Computed values

PBE predicts that VHfSiGe (Pmm2, #25) has a formation energy of -0.25 eV per atom.
PBE predicts that cubic PbHfO3 (Pm-3m) (started as Pmmm) has a formation energy of -2.53 eV per atom.
PBE+D3(BJ) gives ReSTe (P6$_{3}$mc, #186) a formation energy of -0.11 eV per atom.
LDA predicts that GePbCSn (P$\bar{4}$m2, #115) has a formation energy of 0.81 eV per atom.
LDA gives Cu$_{2}$Sb$_{2}$S$_{5}$ (P$\bar{3}$m1, #164) (remark: doubtful: it includes the strain energy of another functional's geometry) a formation energy of -0.24 eV per atom.
LDA gives Hf$_{2}$BiKO$_{6}$ (Fm$\bar{3}$m, #225) a formation energy of -2.93 eV per atom.
r2SCAN gives MoWO$_{6}$ (Cmcm, #63) (Cmcm order with 100% unlike pairs) (remark: doubtful: it includes the strain energy of another functional's geometry) a formation energy of -2.16 eV per atom.
PET-OMat-S (machine-learned potential) predicts that Ta2N (P-31m) has a formation energy of -0.94 eV per atom. Experiment gives it a formation enthalpy of -270.7 kJ/mol (298.15 K, combustion bomb calorimetry).
LDA gives Hf$_{2}$GeSiO$_{8}$ (I$\bar{4}$, #82) (remark: doubtful: it includes the strain energy of another functional's geometry) a formation energy of -3.23 eV per atom.
LAK gives Li2NbSbO6 (R3) (remark: doubtful: it includes the strain energy of another functional's geometry) a formation energy of -2.36 eV per atom.
r2SCAN+D3(BJ) predicts that Pb$_{2}$CGe (Cm, #8) (remark: doubtful: it includes the strain energy of another functional's geometry) has a formation energy of 0.93 eV per atom.
PET-MAD-S 1.6 (machine-learned potential) gives InGaAl6N8 (Pm) a formation energy of -1.30 eV per atom.